First-principles data

We ran PBE0 on Al3B2As5 (space group Imm2) (+1.5% biaxial strain in the (100) plane) and found that its calculated direct band gap is 2.190 eV.

When BaScGaTe₄ (space group P4̄2m) (constrained to the BaAlGaTe₄ lattice) is calculated with WC, the calculated direct band gap is 1.762 eV.

When stannite Cu₂CdGeS₄ is calculated with hybrid DFT (HSE06), the calculated direct band gap is 1.646 eV. When Cu2CdGeS4 (orthorhombic wurtzite-like, Pmn21) is measured, the band gap is 2.05 eV (quoted from earlier experiment).

When PtPbF₆ (space group R3̄) is calculated with r²SCAN0, the calculated direct band gap is 5.743 eV.